Computed values

ordered Ta0.5Nb0.5WSe4 (P-6m2) (under uniaxial strain of -1% in the [11-20] direction) was studied in DFT-PBE, where its density of electronic states g(E) within roughly 0.4 eV on either side of the Fermi level equals 0.367 states/eV per atom.
Within r2SCAN+D3(BJ)-ATM, Li5NCl2 (R-3m) (+1.5% uniaxial strain along [1-100], other dimensions held) is found to have an E_strained − E_unstrained of 0.845 meV atom⁻¹ and a uniaxial stress (+ tensile, − compressive) of 1.334 GPa.
Experiment gives unstrained GeO2 (rutile, P42/mnm) a band gap of 4.68 eV (10 K, optical absorption). rutile GeO2 ((100)-plane biaxial strain: +2%) was studied in HSE06@PBE, where its theoretical band gap equals 2.56 eV.
Cd6S4SeTe (P3m1) was studied in HSE06+D3(BJ)-ATM, where its theoretical band gap equals 0.54 eV.
Within GFN1-xTB (tight binding), Mo6PbS8 Chevrel phase is found to have a density of electronic states g(E) within roughly 0.4 eV on either side of the Fermi level of 0.619 states/eV per atom.
Within DFT-r2SCAN, YB3O6 (Ibam) ((100)-plane biaxial strain: -1.2%) is found to have a hole conductivity effective mass (directional harmonic mean) of 2.357 m_0, an E_strained − E_unstrained of 3.840 meV atom⁻¹ and an average in-plane normal stress (+ tensile, − compressive) of -5.365 GPa.
Within DFT-PBE, PbSn3S4 (R-3m) (at 4.5 GPa) is found to have a relative change in volume ΔV/V_0 of -6.985 %.
Within DFT-PBE, Si3C (R3m) (under uniaxial strain of -1% in the [0001] direction) is found to have an atomic volume of 14.8 Å3/atom.
CrWVO6 (P-42_1m) was studied in MACE-MPA-0 (machine-learned potential) (remark: without LO-TO splitting), where its highest phonon wavenumber at q = 0 (without LO–TO splitting) equals 835 cm^-1.
Gd2O2Se (P-3m1) was studied in DFT-PBE, where its magnetic moment per atom equals 2.80 Bohr magnetons per atom.
ordered ScIn0.5Ga0.5O3 (P-3m1) (under uniaxial strain of +1.5% in the [0001] direction) was studied in SevenNet-l3i5 (machine-learned potential), where its atomic volume equals 12.7 Å3/atom.
Ta2WCN2 (P-6m2) was studied in DFT-PBE, where its theoretical band gap equals 0.00 eV.